Calculated properties

DFT-r2SCAN gives LiYS2 [I41/amd] (+1.6% biaxial strain in the (001) plane, other dimensions held) a static relative permittivity of 25.1.
PBEsol+D3(BJ) predicts that As₃BiIn₄ [#215] has an atomic volume of 29.4 Å³ per atom.
r²SCAN+D3(BJ) gives Al₄CuIr₂Mo [#99] an atomic volume of 13.5 Å³ per atom.
DFT-PBEsol predicts that AlAs₃BiGa₃ [#160] (remark: doubtful; metallic, and in good metals electrons carry most of the heat; the lattice part leaves out scattering by electrons, so may be too high) has a c-axis component of the lattice thermal conductivity tensor at room temperature of 3.899 W m-1 K-1.
DFT (LDA) gives Br₂ILi [#166] an atomic volume of 28.5 Å³ per atom.
DFT-r2SCAN predicts that Cu₂GaSr [#166] has a mean density of states in a window of roughly ±0.2 eV centred on EF of 0.443 states/eV per atom, a mean carrier speed at the Fermi energy of 6.656 10⁵ m/s, an isotropically averaged Drude plasma energy of 5.794 eV, a Drude plasma frequency for light polarized in the basal plane of 6.903 eV, a c-axis Drude plasma frequency of 2.329 eV and a ρ0λ averaged over transport directions of 12.68 10⁻¹⁶ Ω m².
DFT-r2SCAN gives AsGeRu₂Sr [#107] (biaxially strained by +3% in the (001) plane) a softest optical mode frequency at q = 0 (negative if unstable) of 107.7 cm⁻¹.
DFT-r2SCAN predicts that Ga₂S₂Te [#109] has a ρ of 4.220 g/cc, an avg. NN distance rNN of 2.350 Å, an a of 7.139 Å, a lattice parameter c of 10.23 Å, a mean bond length at the S site for 2-fold coordination of 2.322 Å and a mean bond length at the Te site for 2-fold coordination of 2.561 Å.
DFT-PBEsol predicts that ScAuAg [I4mm] (-1% uniaxial strain along [110]) has a mean density of states in a window of roughly ±0.2 eV centred on EF of 0.364 states/eV per atom, a mean carrier speed at the Fermi energy of 5.467 10⁵ m/s, a strain energy of 1.134 meV per atom and a σ_uniaxial (tensile > 0) of -1.976 GPa.
SevenNet-l3i5 (machine-learned potential) gives AgC₂F₂O₆Rb₅ [#6] (remark: without LO-TO splitting) a highest Γ-point phonon frequency of 1406 cm⁻¹.
RS-DDH predicts that Tl2SiCl6 [Fm-3m] has a theoretical band gap Eg of 5.46 eV.
rVV10 predicts that Br₂Cl₆I₃Sb [#2] (external pressure of 3 GPa) has a softest optical mode frequency at q = 0 (negative if unstable) of 51.09 cm⁻¹.
SevenNet-0 (machine-learned potential) predicts that CaGaAlSe2S2 [P21] (+0.8% biaxial strain in the (010) plane) has an atomic volume of 25.5 Å³ per atom.
DFT-r2SCAN gives Ba₃SSe₂ [#71] (remark: without LO-TO splitting) a highest Γ-point phonon frequency of 179 cm⁻¹.
DFT-PBEsol predicts that NSc₂Sn [#71] has an atomic volume of 19.0 Å³ per atom.
As measured, KLiSe (P4/nmm) at ambient pressure has a volume of 24.62 Å³/atom (diffraction). SCAN gives KLiSe [P4/nmm] (at 3 GPa) an atomic volume of 22.1 Å³ per atom.
r²SCAN+D3(BJ)-ATM gives KN₃ [#166] (+2.25% [11̄00]/[112̄0] shear strain) a theoretical band gap Eg of 4.71 eV.
DFT-PBEsol predicts that As₃Bi₂GaIn₄ [#160] has an elastic modulus C44 of 18.69 GPa, a ν (Hill average) of 0.296, a polycrystalline longitudinal sound velocity of 3.482 km s⁻¹, a transverse sound velocity vt of the polycrystalline aggregate of 1.873 km s⁻¹ and a Debye temperature from elastic constants of 198.9 K.
PET-MAD-S 1.6 (machine-learned potential) gives InLiSSe [#24] ([100] axis strained uniaxially by -1.5%) an atomic volume of 24.4 Å³ per atom.
MACE-MPA-0 (machine-learned potential) gives CdHg2ZnTe4 [Amm2] a formation energy per atom of -0.33 eV per atom.
Measurements on unstrained LiO (P63/mmc) find an optical gap of 3.0 eV (powder, 295 K, UV/Vis diffuse reflectance). TASK gives hexagonal LiO [P63/mmc] (+1.6% biaxial strain in the (0001) plane) a theoretical smallest valence-to-conduction band gap at the same k-point of 3.438 eV.
r²SCAN+rVV10 predicts that 1T-Se₂Sn (+3.38% [112̄0]/[0001] shear strain) has a strain energy of 0.871 meV per atom and a shear stress σs of 0.307 GPa.
EAM (force field) gives AgCo₂Ni₃ [#123] an atomic volume of 12.2 Å³ per atom.
DFT-HSE06 predicts that AuMoPt₂ [#123] has a Debye temperature from elastic constants of 283.3 K.